Calculated properties

compound; symmetry; case; experimental value; method; remark; result
K2InGaTe4; C2; -; -; MS-PBEl; doubtful: it includes the strain energy of another functional's geometry; configurational energy relative to the ordered I4̄ structure containing 100% unlike pairs -2.849 meV per atom
TaSn₃TeSe₇; Pm; -; -; DFT-LDA; doubtful: it includes the strain energy of another functional's geometry; formation energy -0.33 eV/atom
Zn₄HgMg₃Se₈; P3m1; -1% biaxial strain in the (0001) plane; -; PET-MAD-S 1.6 (machine-learned potential); -; "ΔE vs. the undeformed cell 1.554 meV per atom; mean in-plane stress σ∥ (positive = tensile) -1.009 GPa"
SiSe2; I-42d; at 6 GPa; -; DFT-LDA; -; directionally averaged hole effective mass (harmonic mean) 0.377 m₀
B2Al2NP3; P3m1; -; -; r2SCAN meta-GGA; -; "volumetric mass density 2.812 g cm⁻³; mean nearest-neighbour (NN) spacing 1.948 Å; unit-cell parameter a 3.314 Å; lattice parameter c 11.33 Å"
Al₄La₂Si₄ON; P4/mmm; -; -; r2SCAN meta-GGA; doubtful: it relaxed to a cell whose proportions differ from the given one's by over 8%; D(E) averaged from about 0.4 eV below to about 0.4 eV above EF 0.521 states/eV per atom
BeCd2SSe2; Imm2; -; -; sX-LDA; -; computed lowest direct bandgap 1.778 eV
Nb₂SeS; Cm; -; -; SevenNet-l3i5 (machine-learned potential); -; "G_Hill 41.95 GPa; E_VRH 114.2 GPa; largest normal-mode wavenumber at the simulation cell's Brillouin-zone center 279.0 cm^-1; configurational energy relative to the ordered Pmm2 structure containing 25% unlike pairs -0.468 meV per atom; Poisson's ratio from the Hill-averaged bulk and shear moduli 0.362; polycrystalline longitudinal sound velocity 5.213 km s⁻¹"
LaBaNaBr₆; P3; -; -; r2SCAN meta-GGA; doubtful; directionally averaged hole effective mass (harmonic mean) 0.916 m₀
Hg₂Cd₂MgS₅; R3m; at 4 GPa; -; revTPSS; -; effective mass of electrons 0.10 m₀
Zr4InCdC2; P-6m2; -; -; DFT (PBEsol); -; formation energy -0.69 eV/atom
rock-salt WC; -; -; -; WC; doubtful: it includes the strain energy of another functional's geometry; energy relative to the WC-type phase 451.3 meV per atom
Ti₃SiC; Pm3̄m; -; -; rSCAN; -; D(E) averaged from about 0.2 eV below to about 0.2 eV above EF 0.932 states/eV per atom
CaIn2SiO6; Cc; at 4 GPa; -; r2SCAN meta-GGA; -; "unit-cell parameter a 10.68 Å; b lattice parameter 8.968 Å; lattice parameter c 5.528 Å; volumetric mass density 5.197 g cm⁻³; mean nearest-neighbour (NN) spacing 1.889 Å; shortest O–X distance (X in the first shell) 1.611 Å"
CuMoO₄; Cmmm; -; CuMoO4 (P-1): volume 11.13 Å³/atom (diffraction); DFT-LDA; doubtful; average volume per atom 10.4 A^3/atom
Al₃Au₇; C2/m; on the lattice of Pd7Al3; -; r2SCAN meta-GGA; -; "mean nearest-neighbour (NN) spacing 2.546 Å; mean first-shell distance at the Au site 2.787 Å"
Cr3Si-type NiV₃; -; -1% uniaxial strain along [111]; -; MEAM (force field); -; "ΔE vs. the undeformed cell 0.341 meV per atom; σ (uniaxial, tension positive) -0.823 GPa"
PtS₂F₂; C2/m; at 4.5 GPa; -; N12-SX; -; computed band gap 0.00 eV
Ruddlesden–Popper NiK₂F₄; -; -; ordered moment 2 μB (NiK2F4 type, for Ni); MS0; "not the ground state; doubtful: the run may have ended in a false, metastable or unconverged electronic or spin state"; largest local magnetic moment (spin contribution) 0.619 μ_B
Mn₂Ni₅Sb; I4/mmm; -; -; HSE06 hybrid DFT; doubtful: the run may have ended in a false, metastable or unconverged electronic or spin state; net magnetic moment μ 0.09 Bohr magnetons per atom
InRhRuHf; P4̄3m; -; -; DFT (PBEsol); -; "G_Hill 94.12 GPa; E_VRH 244.6 GPa; largest normal-mode wavenumber at the simulation cell's Brillouin-zone center 224.9 cm^-1; ΔE relative to the F4̄3m configuration -8.293 meV per atom; Poisson's ratio from the Hill-averaged bulk and shear moduli 0.299; polycrystalline longitudinal sound velocity 5.078 km s⁻¹"
UO₂Br; Cmcm; +1.6% uniaxial strain along [100]; -; rVV10; -; "largest local magnetic moment (spin contribution) 0.878 μ_B; ΔE vs. the undeformed cell 5.485 meV per atom; σ (uniaxial, tension positive) 5.108 GPa"
Cd₂Zn₄Mo; I4/mmm; -; -; HSE06 hybrid DFT; -; average volume per atom 18.1 A^3/atom
AlPd₆Mg; P4/mmm; -; -; DFT (PBEsol); -; formation energy -0.54 eV/atom